DFT results

Mn2SiO4 (Pnma) by r2SCAN => cell parameter a 10.530 Å, b lattice parameter 6.249 Å, lattice constant c 4.891 Å; vs experiment: a = 10.596, b = 6.257, c = 4.902 Å (diffraction, on the paper's own axes)
D019 Mg$_{0.75}$Cd$_{0.25}$ by vdW-DF-cx => cell parameter a 6.264 Å, lattice constant c 5.063 Å; vs experiment: a = 6.28, c = 5.08 Å (DO19)
Tl6SI4 (P4/mnc) by RPBE (remark: it relaxed far from the starting structure) => cell parameter a 10.271 Å, lattice constant c 10.399 Å; vs experiment: a = 9.176, c = 9.588 Å (293 K, diffraction)
monoclinic gallium monotelluride (C2/m, no. 12) by B3LYP (remark: it relaxed far from the starting structure) => cell parameter a 24.414 Å, b lattice parameter 4.187 Å, lattice constant c 13.448 Å, ∠(a, c) 123.71 deg; vs experiment: a = 17.404, b = 4.077, c = 10.456 Å (on the paper's own axes)
alpha-trizinc diphosphide (P4$_2$/nmc, no. 137) by r2SCAN => cell parameter a 8.039 Å; vs experiment: a = 8.097, c = 11.45 Å (tetragonal)
ytterbium hexaboride (Pm$\bar{3}$m, no. 221) by revTPSS => cell parameter a 4.094 Å; vs experiment: a = 4.148 Å (polycrystal)
Cs$_4$Ge(P$_2$Se$_6$)$_2$ (Pca2$_1$, no. 29) by r2SCAN+D3 => cell parameter a 14.340 Å, b lattice parameter 7.610 Å, lattice constant c 24.670 Å; vs experiment: a = 14.327, b = 7.62, c = 24.63 Å (293 K, diffraction, on the paper's own axes)
Sr$_2$SnSe$_5$ (P2$_1$2$_1$2, no. 18) by HSE06 => cell parameter a 12.129 Å, b lattice parameter 16.726 Å, lattice constant c 8.733 Å; vs experiment: a = 12.057, b = 16.583, c = 8.639 Å (293 K, diffraction, on the paper's own axes)
tricopper nitride (Pm$\bar{3}$m, no. 221) by PBE0 => cell parameter a 3.819 Å; vs experiment: a = 3.819 Å (anti-ReO3 type, 300 K)
BaTe$_4$O$_9$ (C2/c, no. 15) by HSE06+D3 => cell parameter a 19.275 Å, b lattice parameter 4.451 Å, lattice constant c 22.985 Å, ∠(a, c) 113.10 deg
Fe2P-type Pt$_2$Ge by PBE => cell parameter a 6.821 Å, lattice constant c 3.546 Å; vs experiment: a = 6.68, c = 3.53 Å (Fe2P type)
B20 PdGa by r2SCAN => cell parameter a 4.915 Å; vs experiment: a = 4.897 Å (295 K, Guinier powder X-ray diffraction)
beta-iron(II) sulphate by MS2 => cell parameter a 8.715 Å, b lattice parameter 6.808 Å, lattice constant c 4.799 Å; vs experiment: a = 8.704, b = 6.801, c = 4.787 Å (293 K, diffraction, on the paper's own axes)
rock salt strontium monosulfide by OFR2 => cell parameter a 5.982 Å; vs experiment: a = 6.02 Å (cubic)
NaCl-type thulium monoarsenide by MS2 => cell parameter a 5.675 Å; vs experiment: a = 5.719 Å (NaCl structure)
AuTeI (P2$_1$/c, no. 14) by r2SCAN+rVV10 => cell parameter a 7.282 Å, b lattice parameter 7.672 Å, lattice constant c 7.309 Å, ∠(a, c) 105.50 deg; vs experiment: a = 7.313, b = 7.624, c = 7.255 Å (crystal structure determination, on the paper's own axes)